{"compound": "K2CuIrH6", "space_group": "P-3m1", "system": "-0.5% biaxial strain in the (0001) plane", "method": "HSE06", "volume [Å³/atom]": 14}
{"compound": "AlB2-type NbB2", "space_group": "P6/mmm", "system": "-1.6% biaxial strain in the (10-10) plane", "method": "r2SCAN", "volume [Å³/atom]": 9}
{"compound": "In6PSb5", "space_group": "C222", "system": "at 1 GPa", "method": "PBEsol", "volume [Å³/atom]": 32}
{"compound": "sodium copper selenide (NaCuSe)", "space_group": "#63", "system": "at 6 GPa", "method": "r2SCAN", "volume [Å³/atom]": 18, "measured": "NaCuSe (P4/nmm) at ambient pressure: volume 19.11 Å³/atom (diffraction)"}